Calculated properties

[GGA-PBEsol] TmTi31C32 (C2/m, No. 12), compare: mixture (remark: 4f levels left out): band gap calculated with the PBEsol functional = 0.00 eV
[GGA-PBEsol] Pb2Sc5Zr2N6 (P63/mmc, No. 194), compare: mixture: band gap calculated with the PBEsol functional = 0.00 eV
[GGA-PBEsol] hafnium carbodiimide (Hf(CN2)2) (P42/mnm, No. 136), compare: mixture: band gap calculated with the PBEsol functional = 2.09 eV
[GGA-PBEsol] KNaCaLu4O8 (P21/m, No. 11), compare: mixture: band gap calculated with the PBEsol functional = 3.79 eV
[GGA-PBEsol] Sc6Rh8Hg3 (P4/mmm, No. 123), compare: mixture: band gap calculated with the PBEsol functional = 0.00 eV
[GGA-PBEsol] ZrAl2Ge (I4/mmm, No. 139), compare: mixture: band gap calculated with the PBEsol functional = 0.00 eV
[GGA-PBEsol] Ba10Au3I17 (P21/m, No. 11), compare: mixture: band gap calculated with the PBEsol functional = 1.54 eV
[GGA-PBEsol] Al13O20 (C2/m, No. 12), compare: mixture: band gap calculated with the PBEsol functional = 0.00 eV
[GGA-PBEsol] Y5Cu4Sb3 (P-3m1, No. 164), compare: mixture: band gap calculated with the PBEsol functional = 0.00 eV
[GGA-PBEsol] AgNiAlBr6 (R3, No. 146), compare: mixture: band gap calculated with the PBEsol functional = 0.94 eV
[GGA-PBEsol] terbium sesquibromide (Tb2Br3) (C2/m, No. 12), compare: elements (remark: 4f levels left out): band gap calculated with the PBEsol functional = 0.50 eV
[GGA-PBEsol] orthorhombic copper germanate, compare: mixture: band gap calculated with the PBEsol functional = 0.73 eV; vs lab value: optical gap = 3.5 eV (roughly, at an unstated temperature, from the absorption edge)
[GGA-PBEsol] BaCu4Ag (Cmmm), compare: mixture: band gap calculated with the PBEsol functional = 0.00 eV